Calculated properties

[LDA] ZrCu2P2 [P-3m1, no. 164]: atomic volume = 14.7 Å^3/atom
[PBE+D3(BJ)] LiAu [Pm-3m], on the lattice of LiHg: density of states N(E) averaged over approximately EF ± 0.2 eV = 0.229 states/eV per atom, Fermi velocity averaged over the Fermi surface = 11.11 10⁵ m/s, C11 = 20.85 GPa, C12 = 26.08 GPa, C44 = 27.17 GPa
[GGA-PBEsol] Al2B2N3As [Pmm2, no. 25], at 8 gigapascals: computed direct band gap = 0.229 eV
[GGA-PBEsol] Cs2ReCl6 [Fm-3m]: atomic volume = 29.6 Å^3/atom; vs measured: volume 29.96 Å³/atom (diffraction)
[PW91] cubic perovskite CdRbCl3, in the CsCdCl3 lattice: ν_VRH = 0.303, polycrystalline longitudinal sound velocity = 3.624 km/s, isotropic aggregate VS = 1.928 km/s, Debye temperature (elastic) = 206.1 K
[PBE+D3(BJ)] Sn3TiS5Se3 [P3m1, no. 156], +1.2% uniaxial strain parallel to [1-100] (remark: doubtful: the cells may differ in a second way, such as a distortion that only some of them made, so their differences needn't come from the stated change): ⟨dNN⟩ = 2.569 angstrom
[GGA-PBE] Al5ZrC6 [C2/m, no. 12]: atomic volume = 10.4 Å^3/atom
[r²SCAN] SiGe3 [P-4m2], +3.6% biaxial strain in the (001) plane: E_strained − E_unstrained = 25.27 meV per atom, average of the two in-plane principal stresses (tension taken as positive) = 4.830 GPa
[LDA] TaScO4 [P-4m2, no. 115]: computed energy gap = 2.84 eV
[GGA-PBEsol] cubic ZrO2 [Fm-3m] (remark: without LO-TO splitting): highest-frequency Γ mode without LO–TO splitting = 566 cm-1; vs measured: ZrO2 (monoclinic, P21/c): highest zone-centre phonon 753 cm⁻¹ (powder, Raman spectroscopy)
[PET-OMat-S (machine-learned potential)] Be2KBO3F2 [R32, no. 155], +0.8% uniaxial strain parallel to [11-20]: E_strained − E_unstrained = 0.435 meV per atom, uniaxial stress (tension positive) = 1.454 GPa
[revPBE] Sr3GeSe4 [Pm-3m]: incompressibility = 40 GPa
[GGA-PBEsol] InGa2P3 [I-4m2], on the lattice of InGa2As3: VRH shear modulus G = 39.09 GPa, polycrystalline Young's modulus (Hill) = 90.05 GPa, C11 = 99.58 GPa, C12 = 5.18 GPa, C13 = 23.61 GPa
[GGA-PBE] ordered LiTa0.5Nb0.5O3 [C2, no. 5], -1% uniaxial strain parallel to [010] (remark: doubtful): mh* (harmonic average over directions) = 1.508 m_e
[PBE+U] CsMnSnO4 [Pna21]: atomic volume = 20.8 Å^3/atom
[PBEsol+D3(BJ)] ordered In0.25Ga0.75Sb [P3m1, no. 156], +1.5% equibiaxial strain in (0001): E_strained − E_unstrained = 4.261 meV per atom, average of the two in-plane principal stresses (tension taken as positive) = 1.708 GPa
[GGA-PBE] Al5CuMoW [P4/mmm, no. 123], -1.5% equibiaxial strain in (110): E_strained − E_unstrained = 8.301 meV per atom, average of the two in-plane principal stresses (tension taken as positive) = -6.099 GPa
[r²SCAN] Co2ZrO5 [Cmcm]: computed E_CBM − E_VBM over the mesh k-points only (may exceed the true Eg, taken as 0 if below 0.1 eV) = 0.43 eV
[PET-MAD-S 1.6 (machine-learned potential)] zinc blende InN, +2% equibiaxial strain in (111): atomic volume = 16.0 Å^3/atom; vs measured: unstrained InN (P63mc): volume 15.39 Å³/atom (diffraction)
[GGA-PBE] ordered W0.5Mo0.5SeTe [P-6m2, no. 187] (remark: doubtful: it includes the strain energy of another functional's geometry): formation energy = -0.30 eV per atom
[GGA-PBEsol] NbRuBa2O6 [P4/mmm, no. 123], at 7.5 gigapascals: density of states N(E) averaged over approximately EF ± 0.2 eV = 0.311 states/eV per atom, spin polarization around the Fermi energy = -17.37 %, largest on-site spin moment = 0.530 μB
[SevenNet-l3i5 (machine-learned potential)] Ni2ReSn [Fm-3m] (remark: without LO-TO splitting): highest-frequency Γ mode without LO–TO splitting = 178 cm-1
[HSE06@PBE] ferroelectric NaNO2, +2% uniaxial strain parallel to [010]: computed energy gap = 4.42 eV; vs measured: unstrained NaNO2 (Imm2): optical gap 3.14 eV (293.15 K, optical absorption edge)
[HSE] Bi2S3 [Pnma], -1% uniaxial strain along [010]: computed energy gap = 1.81 eV; vs measured: unstrained Bi2S3 (Pnma): band gap 1.27 eV
[GGA-PBE] MnAuCs2Cl6 [P-3m1, no. 164], at 4 gigapascals: net spin moment = 0.40 μ_B/atom
[r²SCAN] alpha-CoSO4, alternating spin-up and spin-down (001) planes: mass density = 3.890 g cm⁻³, ⟨dNN⟩ = 1.561 angstrom; vs measured: CoSO4 (α, Cmcm): density 3.86 g/cm³ (298 K, crystallographic)
[r2SCAN+rVV10] ReSeO6 [P6/mmm, no. 191] (remark: doubtful): density of states N(E) averaged over approximately EF ± 0.4 eV = 0.191 states/eV per atom
[mBJ] ordered Ta0.25Nb0.75As0.5P0.5 [Cm, no. 8], -2.4% uniaxial strain parallel to [010]: computed energy gap = 0.00 eV
[GGA-PBEsol] CsBrF [I4/mmm, no. 139]: atomic volume = 29.9 Å^3/atom
[SevenNet-0 (machine-learned potential)] GaB3As4 [Pmm2, no. 25]: atomic volume = 15.8 Å^3/atom
[WC] CuNi [I41/amd, no. 141], +0.75% equibiaxial strain in (001) (remark: doubtful: it includes the strain energy of another functional's geometry): E_strained − E_unstrained = 2.455 meV per atom
[MACE-MPA-0 (machine-learned potential)] y-Y2Si2O7: atomic volume = 13.3 Å^3/atom; vs measured: volume 12.79 Å³/atom (diffraction)